NaBaZrBiO6 (space group P4/nmm), -1.5% uniaxial deformation along [110], cell otherwise fixed by DFT (PBE) => energy relative to the unstrained cell 3.175 meV/atom, uniaxial stress, positive in tension -4.307 GPa
KNaHI (space group P4mm) by DFT (PBE) => theoretical smallest direct gap 3.711 eV
WO2 (space group R3m) by rev-vdW-DF2 => volume 11.6 Å³ per atom [experiment: WO2 (P21/c): volume = 11.09 Å³/atom (diffraction)]
La2BiAlO6 (space group C2/m) by DFT (PBE) => hole mass (harmonic mean over directions) 2.022 m_e
BaLuO2I (space group Cmcm), keeping the BaBiO2I lattice by HSE06 hybrid DFT => theoretical smallest direct gap 4.090 eV
BiSbSe2Te (space group R3m), ε_biax = +1.5% in the (0001) plane by revPBE+D3 => energy relative to the unstrained cell 3.014 meV/atom, mean in-plane stress, positive in tension 1.115 GPa
ordered CdS0.5Se0.25Te0.25 (space group P3m1), shear strain of +3.6% between the [0001] and [1-100] directions by Stillinger-Weber (force field) => energy relative to the unstrained cell 3.241 meV/atom, shear stress 1.040 GPa
ZrTiS4 (space group P4/nbm) by r2SCAN meta-GGA => hole mass (harmonic mean over directions) 1.323 m_e
Zn7MnAs4 (space group P-42m), 1 GPa by MACE-MPA-0 (machine-learned potential) => volume 19.9 Å³ per atom
LaRh2As2 (space group P4/nmm), ε_biax = -0.75% in the (001) plane by r2SCAN meta-GGA => strain normal to the (001) plane 0.839 %
TlMn4SbO9 (space group C2/m) by r2SCAN meta-GGA => net magnetic moment 0.93 μB per atom
Fe7Co4Ni3 (space group P4/mmm) by WC => density of states within about 0.4 eV of the Fermi level 1.013 states/eV per atom, spin polarisation near the Fermi level -69.46 %, largest spin moment on one atom 2.736 μB
ordered Hg0.5Cd0.5S0.5Te0.5 (space group R3m), 2 GPa by Stillinger-Weber (force field) => volume 27.9 Å³ per atom
CoPtFe (space group I4mm) by DFT (PBEsol) => net magnetic moment 1.64 μB per atom
Li2MgZrO4 (space group I-4m2), uniaxial strain ∥ [001]: +1.6% by optB86b-vdW => volume 10.0 Å³ per atom
HfZrSi2O8 (space group I-4m2), +3% uniaxial strain along [001], other dimensions held by DFT (PBE) => theoretical smallest direct gap 4.877 eV
ordered Sc0.5In0.5N (space group R-3m) by DFT-LDA => hole mass (harmonic mean over directions) 0.395 m_e
Ta2NbN3 (space group P-6m2), uniaxial strain ∥ [1-100]: -1.6% by DFT (PBE) => density of states within about 0.2 eV of the Fermi level 0.051 states/eV per atom, energy relative to the unstrained cell 4.821 meV/atom, uniaxial stress, positive in tension -8.883 GPa
HfZrO4 (space group Pc), -4.5% biaxial strain in the (001) plane, other dimensions held by DFT (PBEsol) => energy relative to the unstrained cell 89.03 meV/atom, mean in-plane stress, positive in tension -30.98 GPa
TiCo6Ge6 (space group P6/mmm), ε_biax = -3.6% in the (11-20) plane by DFT (PBEsol) => density of states within about 0.4 eV of the Fermi level 0.735 states/eV per atom, mean in-plane stress, positive in tension -17.91 GPa
CsAsF6 (space group R-3), on the lattice of RbAsF6 by r2SCAN+rVV10+SOC (remark: doubtful) => hole mass (harmonic mean over directions) 8.742 m_e
beta-Fe2PO5 (space group I4_1/amd), uniaxial strain ∥ [001]: -0.8% by MACE-MPA-0 (machine-learned potential) => energy relative to the unstrained cell 0.336 meV/atom, uniaxial stress, positive in tension -1.146 GPa
ordered Sn0.25Si1.75C (space group P3m1) by rev-vdW-DF2 => lattice constant a 3.144 Å, lattice constant c 19.68 Å, density 3.582 g/cm³, mean distance to the nearest neighbour 1.998 Å
sodium silicide (NaSi) (space group Pm-3m) by DFT (PBE) => volume 20.5 Å³ per atom [experiment: NaSi (C2/c): volume = 24.23 Å³/atom (293 K, diffraction)]